| crystal | space group | case | functional | remark | mean electron effective mass [electron masses] | experiment |
|---|---|---|---|---|---|---|
| KF | Fm-3m, #225 | - | PBEsol+D3 | - | 0.54 | - |
| cassiterite (SnO2) | - | pressure: 6 GPa | DFT-LDA | - | 0.21 | SnO2 (P42/mnm) at ambient pressure: electron mass = 0.3 m_e (density-of-states) |
| ordered Sc0.5Al0.5N | P4/mmm, #123 | +3.6% uniaxial deformation along [110] | GGA-PBE | - | 0.26 | - |
| Sc2InN3 | I4/mmm, #139 | - | TPSS | - | 0.29 | - |
| CaMoO4 | I4_1/a, #88 | lattice parameters set to SrMoO4 values | DFT-LDA | - | 2.19 | - |
| zinc-blende InP | F-43m | - | RPBE+D3 | - | 0.05 | electron mass = 0.08 m_e (zincblende, 298 K) |
| TiNiSi | F-43m, #216 | +1.2% uniaxial deformation along [001] | TASK | doubtful | 0.93 | - |
| LiBaAs | P-6m2, #187 | pressure: 0.5 GPa | DFT-LDA | - | 0.12 | - |
| Cu3AlIn2O6 | C2/m, #12 | - | revPBE+D3 | - | 0.50 | - |
| In3BP4 | P-43m, #215 | - | DFT-LDA | - | 0.28 | - |
| KMgH3 | Pm-3m, #221 | -0.75% uniaxial deformation along [111] | PBE+D3(BJ) | - | 0.36 | - |
| AlSb | - | +0.75% uniaxial deformation along [111] | optB88-vdW | doubtful | 0.17 | unstrained AlSb (zincblende, F-43m): electron mass = 0.39 m_e |
| GeSiC2 | P-4m2 | +1% uniaxial strain along [001], other dimensions held | revPBE+D3(BJ) | - | 0.30 | - |
| 2H-SnS2 | - | biaxially strained by -2% in the (0001) plane | r2SCAN+D3(BJ) | - | 0.42 | - |
| CdTe | - | ε_biax = +2.4% in the (001) plane, all other strains zero | PBE+D3(BJ)+SOC | doubtful: the gap is so narrow that the bands may be inverted | 0.04 | unstrained CdTe (F-43m): electron mass = 0.11 m_e (298 K) |
| antifluorite Na2Te | - | biaxially strained by -2.4% in the (001) plane | GGA-PBE | - | 0.22 | - |
| BN | F-43m | +2.4% uniaxial strain along [110], other dimensions held | WC | - | 0.38 | - |
| KI | Pm-3m, #221 | - | GGA-PBEsol | - | 0.28 | KI (phase not stated): electron mass = 0.536 m_e (polaron mass, at 5 K or lower, cyclotron resonance) |
| ordered Cs0.25Rb0.75H | Pm-3m, #221 | - | GGA-PBEsol | - | 0.46 | - |
| fluorite-type SrCl2 | Fm-3m | - | PBE+D3(BJ) | - | 0.38 | - |
| rock-salt SrS | Fm-3m, #225 | [001]–[110] shear strain: +3% | GGA-PBE | doubtful | 0.40 | - |
| MgO | Fm-3m | +1.6% uniaxial strain along [001] | GGA-PBEsol | - | 0.34 | - |
| chalcopyrite LiGaTe2 | I-42d | at 2 GPa | GGA-PBEsol | - | 0.44 | - |
| BeZnS2 | P3m1, #156 | +2% axial strain along [0001] at fixed cross-section | DFT-LDA | - | 0.48 | - |
| Mg2ZnO3 | I4/mmm, #139 | biaxially strained by +1.5% in the (001) plane | GGA-PBEsol | - | 0.29 | - |
| ordered K0.75Na0.25I | Pm-3m, #221 | - | GGA-PBEsol | - | 0.33 | - |
| ZnSe | - | -1% uniaxial deformation along [001] | DFT-LDA | - | 0.08 | unstrained ZnSe (F-43m): electron mass = 0.17 m_e |
| In2AlPAs2 | I-4m2, #119 | - | DFT-LDA | - | 0.05 | - |
| cubic antiperovskite Ca3NSb | - | -0.8% uniaxial deformation along [001] | RPBE | - | 0.18 | - |
| RbLuTe2 | R-3m, #166 | - | r²SCAN | - | 0.44 | - |
| BaSrMg4Sb4 | C2/m, #12 | - | r²SCAN | doubtful | 0.33 | - |
| B3 BeSe | - | biaxially strained by -2.25% in the (001) plane | GGA-PBEsol | - | 0.34 | - |